Calculated properties

In the lab, Pd (Fm-3m) shows a volume of 14.71 Å³/atom (diffraction). dhcp Pd was studied in WC, where its volume equals 15 Å³/atom.
orthorhombic Co1 Fe2 Ni1 (Pmm2) was studied in GGA-PBE, where its volume equals 11 Å³/atom.
Within PET-OMat-S+D3(BJ) (machine-learned potential), Zn2SeTe (Pm) (-1.5% biaxial strain in the (001) plane) is found to have an energy relative to the unstrained cell of 3.964 meV/atom and a mean in-plane stress, positive in tension of -1.738 GPa.
Within r²SCAN, orthorhombic Al2 O5 Zr1 (Cmcm) (+3% biaxial strain parallel to (001)) is found to have a hole mass (harmonic mean over directions) of 1.134 m_e, an energy relative to the unstrained cell of 18.89 meV/atom and a mean in-plane stress, positive in tension of 8.838 GPa.
cubic Ba2 Hf1 O6 Ti1 (Fm-3m) (pressurized to 8 GPa) was studied in GGA-PBEsol, where its lattice constant a equals 8.032 Å, its density equals 7.653 g/cm³, its mean distance to the nearest neighbour equals 2.142 Å and its mean distance from the Hf site to its 6 nearest neighbours equals 2.062 Å.
Within optB88-vdW, tetragonal Ir1 Ni1 O6 Sr2 (I4/m) (remark: doubtful) is found to have a density of states within about 0.2 eV of the Fermi level of 0.483 states/eV per atom and a spin polarisation near the Fermi level of 7.37 %.
Within GGA-PBE, trigonal Ge3 Ni2 (P-3m1) is found to have a lowest optical phonon at the zone centre (negative if imaginary) of 77.10 cm⁻¹.
monoclinic Ga1 Mg1 Na1 O3 (C2/c) was studied in r²SCAN+D3(BJ)-ATM, where its volume equals 11 Å³/atom.
Within GGA-PBEsol, rhombohedral Co3 Si4 W1 (R3) is found to have a volume of 12 Å³/atom.
orthorhombic Al3 Ni1 Ru2 (Pmmm) (uniaxially strained by +2.25% along [100]) was studied in PET-MAD-S 1.6 (machine-learned potential), where its volume equals 13 Å³/atom.
Within GGA-PBEsol, rock salt SnTe (-3% biaxial strain parallel to (001)) is found to have a lowest optical phonon at the zone centre (negative if imaginary) of 40.76 cm⁻¹.
orthorhombic C1 Si2 Sn1 (Pmm2) (pressurized to 9 GPa) was studied in GGA-PBE, where its lattice constant a equals 3.152 Å, its lattice constant b equals 3.883 Å, its lattice constant c equals 5.351 Å, its density equals 4.739 g/cm³, its mean distance to the nearest neighbour equals 2.064 Å and its shortest distance from C to its first shell of neighbours equals 1.877 Å.